DFT results

rhombohedral Fe1 O3 Sc1 (R-3c, No. 167) / r2SCAN meta-GGA / crystal density: 4.615 g/cm3 / ⟨dNN⟩: 2.000 Å / lattice constant a: 5.338 Å / c: 13.02 Å / average of the 12 shortest interatomic distances from the Sc site: 2.686 Å
monoclinic ordered PbGe0.5Si0.5O4 (C2/m, No. 12) / r2SCAN meta-GGA / crystal density: 7.992 g/cm3 / ⟨dNN⟩: 1.872 Å / lattice constant a: 9.282 Å / unit cell dimension b: 6.153 Å / c: 4.681 Å / conventional-cell β: 91.28 °
epsilon-dititanium nitride / DFT (PBEsol) / crystal density: 5.048 g/cm3 / ⟨dNN⟩: 2.058 Å / lattice constant a: 4.903 Å / c: 3.003 Å / average of the 3 shortest interatomic distances from the Ti site: 2.059 Å [expt.: density 4.913 g/cm³ (X-ray density), a = 4.945, c = 3.034 Å (database)]
orthorhombic ordered Al2Ge0.5Sn0.5O5 (Amm2, No. 38) / r2SCAN meta-GGA / crystal density: 4.585 g/cm3 / ⟨dNN⟩: 1.850 Å / lattice constant a: 9.772 Å / unit cell dimension b: 3.600 Å / c: 9.456 Å / average of the 6 shortest interatomic distances from the Sn site: 2.053 Å
tetragonal As3 Bi1 Cd4 K2 Na2 (I4mm, No. 107) / r2SCAN meta-GGA / crystal density: 5.076 g/cm3 / ⟨dNN⟩: 2.988 Å / lattice constant a: 6.476 Å / c: 15.72 Å / average distance from Bi to its 4 nearest neighbors: 2.989 Å / average distance from As to its 4 nearest neighbors: 2.815 Å
orthorhombic Nb4 Pt1 (Fmmm, No. 69) / r2SCAN meta-GGA / crystal density: 10.82 g/cm3 / ⟨dNN⟩: 2.773 Å / lattice constant a: 3.494 Å / unit cell dimension b: 4.360 Å / c: 22.83 Å / average of the 12 shortest interatomic distances from the Pt site: 2.868 Å
rhombohedral As1 Bi1 La6 O12 (R-3, No. 148) / r2SCAN meta-GGA / crystal density: 6.266 g/cm3 / ⟨dNN⟩: 2.308 Å / lattice constant a: 10.33 Å / c: 11.26 Å / average distance from Bi to its 6 nearest neighbors: 2.392 Å / average distance from As to its 6 nearest neighbors: 2.199 Å
monoclinic Pd3 Pt1 Sn4 (Pm, No. 6) / r2SCAN meta-GGA / crystal density: 10.53 g/cm3 / ⟨dNN⟩: 2.664 Å / lattice constant a: 6.132 Å / unit cell dimension b: 3.939 Å / c: 6.460 Å / conventional-cell β: 90.01 °
hexagonal C1 Ga1 Nb1 Zr1 (P-6m2, No. 187) / r2SCAN meta-GGA / crystal density: 7.091 g/cm3 / ⟨dNN⟩: 2.397 Å / lattice constant a: 3.218 Å / c: 13.88 Å / average of the 12 shortest interatomic distances from the Ga site: 3.054 Å
tetragonal Ga1 Hf2 Ni1 (P4/mmm, No. 123) / r2SCAN meta-GGA / crystal density: 11.98 g/cm3 / ⟨dNN⟩: 2.785 Å / lattice constant a: 2.997 Å / c: 7.492 Å / average of the 14 shortest interatomic distances from the Hf site: 3.009 Å
trigonal Mg6 O1 Se5 (P31m, No. 157) / r2SCAN meta-GGA / crystal density: 3.349 g/cm3 / ⟨dNN⟩: 2.323 Å / lattice constant a: 7.020 Å / c: 6.467 Å / average distance from Se to its 4 nearest neighbors: 2.568 Å / average distance from O to its 4 nearest neighbors: 2.040 Å
Ga2BrCl (Amm2) / rVV10 / crystal density: 3.774 g/cm3 / ⟨dNN⟩: 2.519 Å / average distance from Cl to its 2 nearest neighbors: 2.479 Å / average distance from Br to its 2 nearest neighbors: 2.599 Å
hexagonal Cu2 Nb1 (P6/mmm, No. 191) / r2SCAN meta-GGA / crystal density: 8.989 g/cm3 / ⟨dNN⟩: 2.502 Å / lattice constant a: 4.259 Å / c: 2.587 Å / average of the 11 shortest interatomic distances from the Cu site: 2.656 Å
CaMg2PdPt (Cmcm) / r2SCAN meta-GGA / crystal density: 6.289 g/cm3 / ⟨dNN⟩: 2.752 Å / lattice constant a: 5.895 Å / unit cell dimension b: 11.86 Å / c: 5.895 Å / average distance from Pt to its 5 nearest neighbors: 2.651 Å
cubic CoN (cobalt mononitride) (F-43m, No. 216), -3% [110] uniaxial strain / r2SCAN meta-GGA / crystal density: 6.516 g/cm3 / ⟨dNN⟩: 1.812 Å / minimum distance from N to its nearest neighbors: 1.812 Å / maximum first-shell bond length around nitrogen: 1.832 Å / avg. transverse strain εT: 1.198 %
Co7Al (Fm-3m) / r2SCAN meta-GGA / crystal density: 8.207 g/cm3 / ⟨dNN⟩: 2.505 Å / lattice constant a: 7.085 Å / average of the 12 shortest interatomic distances from the Co site: 2.505 Å
wurtzite beryllium telluride / r2SCAN meta-GGA / crystal density: 4.996 g/cm3 / ⟨dNN⟩: 2.450 Å / lattice constant a: 3.989 Å / c: 6.590 Å / shortest Be nearest-neighbor distance: 2.450 Å [expt.: BeTe (zincblende, F-43m): density 5.09 g/cm³ (calculated density)]
orthorhombic NaCl (sodium chloride) (Cmcm, No. 63) / r2SCAN+rVV10 / crystal density: 2.207 g/cm3 / ⟨dNN⟩: 2.739 Å / lattice constant a: 3.728 Å / unit cell dimension b: 11.76 Å / c: 4.011 Å / average of the 5 shortest interatomic distances from the Na site: 2.743 Å [expt.: NaCl (Fm-3m): density 2.16 g/cm³ (300 K)]
monoclinic Ga2 O7 Si2 (C2/m, No. 12) / r2SCAN meta-GGA / crystal density: 4.471 g/cm3 / ⟨dNN⟩: 1.673 Å / lattice constant a: 6.279 Å / unit cell dimension b: 8.073 Å / c: 4.669 Å / conventional-cell β: 105.1 °
NbAuPd (Cmme) / r2SCAN meta-GGA / crystal density: 13.14 g/cm3 / ⟨dNN⟩: 2.814 Å / lattice constant a: 4.012 Å / unit cell dimension b: 4.014 Å / c: 12.44 Å / average of the 12 shortest interatomic distances from the Pd site: 2.817 Å
Ga3AsSb2 (P63mc) / r2SCAN meta-GGA / crystal density: 5.447 g/cm3 / ⟨dNN⟩: 2.555 Å / lattice constant a: 4.218 Å / c: 20.88 Å / average of the 4 shortest interatomic distances from the Ga site: 2.593 Å
monoclinic O3 Pb4 S1 (Pm, No. 6) / rVV10 / crystal density: 8.212 g/cm3 / ⟨dNN⟩: 2.329 Å / lattice constant a: 5.853 Å / unit cell dimension b: 5.318 Å / c: 5.913 Å / conventional-cell β: 93.11 °
CuAgZnIn (F-43m) / r2SCAN meta-GGA / crystal density: 9.034 g/cm3 / ⟨dNN⟩: 2.758 Å / lattice constant a: 6.370 Å / average of the 8 shortest interatomic distances from the Cu site: 2.758 Å
rhombohedral Ag3 Na3 Sb2 (R-3m, No. 166) / r2SCAN meta-GGA / crystal density: 5.106 g/cm3 / ⟨dNN⟩: 2.972 Å / lattice constant a: 5.700 Å / c: 22.06 Å / average first-shell bond length around the Na site: 3.605 Å